Simulation summary

| Crystal | Symmetry | Case | Method | V/N [Å³/atom] | measured |
|---|---|---|---|---|---|
| rhombohedral Ni1 O2 Sc1 | R-3m | - | r²SCAN+U | 12.8 | - |
| Zn2Hf5O11F2 | P1 | - | HSE06 | 11.3 | - |
| tetragonal Cl3 Hg1 Na1 | I4mm | - | r²SCAN+rVV10 | 26.1 | - |
| orthorhombic Bi4 Se3 Te3 | Pmn21 | non-spin-polarized | r²SCAN+rVV10 | 31.9 | - |
| tetragonal Co1 Cu2 Mn1 S4 | I-42m | - | r2SCAN | 18.9 | - |
| β1-Mg3In | - | - | PBE | 22.8 | - |
| monoclinic Ga8 Ir3 Np3 | C2/m | - | r2SCAN | 18.2 | - |
| CsGaO2 | Ima2 | no spin | r²SCAN+U | 17.9 | - |
| tetragonal Be3 Co1 O4 | I-42m | - | r²SCAN+U | 8.0 | - |
| hexagonal B4 Mo1 Os1 | P-6m2 | - | PBE | 9.3 | - |
| monoclinic Be1 Ca1 N3 V1 | Cc | - | r2SCAN | 11.3 | - |
| orthorhombic Cu1 Hf1 K1 S3 | Cmcm | - | r2SCAN | 21.3 | - |
| cubic Hg1 Zr3 | Pm-3n | - | PBE | 21.9 | volume = 21.48 Å³/atom (diffraction) |
| trigonal Ca1 Mg1 Te2 | P3m1 | - | r²SCAN+rVV10 | 33.4 | - |
| trigonal Mn1 Ni1 S2 | P3m1 | - | r2SCAN | 16.0 | - |
| orthorhombic Fe1 O3 Ti1 | Cmcm | - | r²SCAN+U | 9.9 | Fe1 O3 Ti1 (R-3): volume = 10.53 Å³/atom (diffraction) |
| tetragonal LiNH2 | - | - | PBE | 8.2 | volume = 8.15 Å³/atom (diffraction) |
| orthorhombic Cs3 Cu3 Se4 | Immm | - | r2SCAN | 29.7 | - |
| zavaritskite (BiOF) | P4/nmm | - | vdW-DF-cx | 14.4 | volume = 14.57 Å³/atom (diffraction) |
| tetragonal Ba4 Fe1 O5 | P-4m2 | - | r²SCAN+U | 19.1 | - |
| monoclinic Ba1 I4 Sr1 | Pm | - | r²SCAN+rVV10 | 44.8 | - |
| AuGeP | R3m | - | r²SCAN+rVV10 | 21.4 | - |
| orthorhombic I3 Sr1 Tl1 | Cmcm | - | PBE | 45.1 | - |
| rhombohedral Na3 S4 Ta1 | R3c | - | PBE | 23.9 | - |